First-principles data

Q: What does PET-OMat-S (machine-learned potential) give for monoclinic ordered Al$_{0.5}$Ga$_{0.5}$As (Cm, no. 8) (Cm-type order, 56% pairs of dissimilar atoms)?
A: The volume is 23.7 Å³ per atom.

Q: What does DFT-PBEsol give for K2SnWO6 (P4/mmm)?
A: The lattice constant a is 3.973 Å, the lattice constant c is 8.142 Å, the density is 6.161 g/cm³ and the mean distance to the nearest neighbour is 2.110 Å.

Task: estimate the PET-OMat-S (machine-learned potential) result for rhombohedral YScN$_{2}$ (R$\bar{3}$m, no. 166).
Answer: energy relative to the P4/mmm order -30.81 meV/atom

Task: estimate the hybrid DFT (HSE06) result for an isolated sheet of Mn$_{2}$AsPS$_{6}$ (in-plane strain: +1.5%, biaxial).
Answer: calculated band gap 0.00 eV

Q: What does DFT (r2SCAN) give for trigonal ZrW$_{2}$S$_{6}$ (P$\bar{3}$m1, no. 164)?
A: The density of states within about 0.2 eV of the Fermi level is 0.297 states/eV per atom.

Task: estimate the DFT-PBEsol result for Si7C6Ge (R3m) (at 8 GPa).
Answer: density of states within about 0.4 eV of the Fermi level 0.122 states/eV per atom

Q: What does DFT-PBEsol give for Cu3Sn (P63/mmc) (remark: doubtful: the k-mesh, or the interpolation on it, may be too coarse; without LO-TO splitting)?
A: The top optical phonon is 229 cm⁻¹.

Q: What does WC give for tetragonal CrMoN$_{2}$ (P4/mmm, no. 123) (remark: doubtful: it includes the strain energy of another functional's geometry)?
A: The energy of formation is -0.35 eV per atom.

Task: estimate the DFT-PBEsol result for trigonal Nb$_{3}$VC$_{3}$Si (P3m1, no. 156) (under uniaxial strain of -3% in the [1$\bar{1}$00] direction).
Answer: calculated band gap 0.00 eV

Task: estimate the PET-OMat-S (machine-learned potential) result for rhombohedral Ga$_{2}$AlBP$_{4}$ (R3m, no. 160).
Answer: energy of formation -0.29 eV per atom

Task: estimate the PET-OMat-S (machine-learned potential) result for tetragonal NaAgCl$_{2}$ (P4/mmm, no. 123).
Answer: volume 22.4 Å³ per atom

Q: What does AM05 give for cubic perovskite RbMnF$_{3}$ (ε$_{biax}$ = +1% in the (001) plane)?
A: The largest spin moment on one atom is 4.513 μB, the energy relative to the unstrained cell is 1.232 meV/atom and the mean in-plane stress, positive in tension is 1.167 GPa.

Task: estimate the PBE+D3(BJ) result for rhombohedral WS$_{2}$.
Answer: lattice constant a 3.156 Å, lattice constant c 18.10 Å, density 7.910 g/cm³, mean distance to the nearest neighbour 2.408 Å, shortest distance from W to its first shell of neighbours 2.407 Å and longest distance from W to its first shell of neighbours 2.408 Å
In experiments on WS2 (R3m), a = 3.16, c = 18.45 Å (3R) and the density is 7.73 g/cm³ (3R).

Task: estimate the r2SCAN+D4 result for rock-salt AgF (Fm$\bar{3}$m, no. 225).
Answer: volume 14.7 Å³ per atom
As measured, it has a volume of 14.89 Å³/atom (diffraction).

Q: What does PET-OMat-S (machine-learned potential) give for monoclinic ordered InAs$_{0.5}$Sb$_{0.5}$ (Cc, no. 9)?
A: The energy of formation is -0.15 eV per atom.

Task: estimate the HSE06@PBE result for monoclinic ordered MoS$_{1.5}$Se$_{0.5}$ (P2$_{1}$/m, no. 11) (ε$_{biax}$ = +2.4% in the (001) plane).
Answer: calculated band gap 0.98 eV
Experiment gives MoS1.5Se0.5 (alloy, P63/mmc) an optical gap of 1.79 eV (1 layer, photoluminescence).